DFT results

orthorhombic Cl8 O1 P1 Sb1 (Pnma), pressurized to 1.5 GPa / PET-OMat-S+D3(BJ) (machine-learned potential) (remark: without LO-TO splitting) / highest-frequency Γ mode without LO–TO splitting: 1092 cm-1
La2ScGaO6 (C2/m) / DFT (LDA) / theoretical direct band gap: 4.136 eV
trigonal Mo1 Se3 Te3 Ti2 (P3m1) / r2SCAN+rVV10 / crystal density: 6.189 g/cc / average distance from each atom to its closest neighbor: 2.636 angstrom / lattice parameter along the a axis: 3.580 angstrom / lattice constant c: 19.61 angstrom / avg. NN distance at the Ti site (6 neighbors): 2.604 angstrom
MgHg3Te4 (Amm2) / PET-OMat-S (machine-learned potential) / E$_f$: -0.33 eV per atom
tetragonal Ge2 Ta1 V2 (P4/mbm), -1% uniaxial strain parallel to [100] / LAK / theoretical electronic band gap: 0.00 eV
trigonal Hf3 P4 Ti1 (P3m1) / hybrid DFT (HSE06) / theoretical electronic band gap: 0.00 eV
Fe2Pd3Ni3 (Pmmm), -1% biaxial strain in the (001) plane / DFT-PBEsol / longest Fe–X distance (X = first-shell neighbor): 2.668 angstrom / out-of-plane strain ε$_⊥$ for the (001) orientation: 1.197 %
CH7P7O4 (Pc) / HSE06+D3(BJ) / theoretical direct band gap: 2.386 eV
tetragonal Mn4 Ni1 Pd3 (I4/mmm) / rVV10 / minimum optical phonon frequency ω$_{min}$ at the Γ point (imaginary modes negative): 109.5 cm-1
orthorhombic Ag2 Br4 Cs1 Tl1 (I222) / DFT-PBEsol / theoretical direct band gap: 2.834 eV
monoclinic Au2 Cr1 Pd6 (C2/m) / PBEsol+DMFT (remark: not the ground state) / theoretical electronic band gap: 0.00 eV
tetragonal Ge1 Mn1 Sn1 (I4mm), moments aligned in the same direction / DFT (LDA) / mean density of states in a window of roughly ±0.4 eV centred on E$_F$: 0.734 states/eV per atom / spin polarization ratio near the Fermi energy: 22.47 % / largest local magnetic moment (spin contribution): 1.202 Bohr magnetons
orthorhombic Ba3 O9 Ti2 Zr1 (Amm2), (001) in-plane biaxial strain of +0.5% / GW (G₀W₀@r2SCAN) / theoretical direct band gap: 3.699 eV
tetragonal Ca1 N1 Ni1 (P4$_2$/mmc) / optB86b-vdW / E$_f$: -0.82 eV per atom
CSe2 (P63/mmc), at 4 GPa / r2SCAN+rVV10 / V/N: 15.3 Å³/atom
Mn3CoPtNi (P4mm) / DFT-PBEsol / V/N: 12.6 Å³/atom
tetragonal Al1 Ga1 Se2 (I4/mcm), (001) in-plane biaxial strain of +1% / SCAN+rVV10 / strain energy: 0.712 meV per atom / mean biaxial stress (tension positive): 0.662 GPa
tetragonal Cd1 Hg1 Mg1 Pb1 Se4 (I$\bar{4}$), pressurized to 4.5 GPa / hybrid DFT (HSE06) / theoretical electronic band gap: 1.69 eV
orthorhombic Co3 Hg1 Zn2 Zr3 (Amm2), (001) in-plane biaxial strain of -1.5% / HISS / magnetic moment per atom: 0.41 Bohr magnetons per atom
cubic Ni7 Re1 (Fm$\bar{3}$m) / MS-PBEl (remark: doubtful) / E$_f$: 0.10 eV per atom
Ni6AlSe2 (I4mm) / revTPSS (remark: doubtful: the average over energy may be far from the value at the Fermi level itself, and can even change the other way) / mean density of states in a window of roughly ±0.2 eV centred on E$_F$: 0.632 states/eV per atom
cubic Br6 Hf1 Ti1 (Fm$\bar{3}$m) / SevenNet-l3i5 (machine-learned potential) (remark: not the ground state) / bulk elastic modulus: 36 GPa
cubic F6 Mo1 (Im$\bar{3}$m), pressurized to 6 GPa / rev-vdW-DF2 / theoretical direct band gap: 4.216 eV
tetragonal Au2 Cu1 Ga1 (P4/mmm) / DFT-PBEsol / E$_f$: -0.12 eV per atom
tetragonal Bi2 O1 Pb5 Se1 (P4/mmm) / MACE-MPA-0 (machine-learned potential) / G$_{VRH}$: 14.25 GPa / modulus of elasticity (Hill average): 38.71 GPa / C$_{11}$: 77.55 GPa / C$_{12}$: 33.32 GPa / C$_{13}$: 27.78 GPa / C$_{33}$: 76.45 GPa
orthorhombic Mg1 Ni2 (Pnma) / EAM (force field) / minimum optical phonon frequency ω$_{min}$ at the Γ point (imaginary modes negative): -46.61 cm-1
tetragonal Mo1 W1 (P4/nmm) / revTPSS / mean density of states in a window of roughly ±0.2 eV centred on E$_F$: 0.530 states/eV per atom / Fermi-surface average of v$_F$: 5.099 10⁵ m/s
MoCoNi2Si5 (Imm2) / DFT-PBEsol / V/N: 13.3 Å³/atom
UGe2 (Cmmm), +3% biaxial strain in the (100) plane / DFT (LDA) / mean density of states in a window of roughly ±0.2 eV centred on E$_F$: 1.892 states/eV per atom / spin polarization ratio near the Fermi energy: 60.02 % / largest local magnetic moment (spin contribution): 1.345 Bohr magnetons / strain energy: 16.63 meV per atom / mean biaxial stress (tension positive): 4.275 GPa; vs lab value: unstrained UGe2 (orthorhombic, Cmmm): ordered moment = 1.5 μB (single crystal, for U)
trigonal Ni1 Pd1 Si1 Sr1 (P$\bar{3}$m1) / DFT (LDA) (remark: doubtful: it includes the strain energy of another functional's geometry) / E$_f$: -0.59 eV per atom
monoclinic C$_5$H$_{13}$Cl$_3$N$_2$Cd (P2$_1$), in the unit cell of C$_5$H$_{13}$Cl$_3$N$_2$Zn / r2SCAN+D3(BJ) / harmonic mean of the directional hole effective masses: 2.824 mₑ
SnSb4Te7 (P-3m1) / vdW-DF2 / E$_f$: -0.14 eV per atom; vs lab value: formation enthalpy = -202.4 kJ/mol (powder, 298 K, EMF of concentration cells)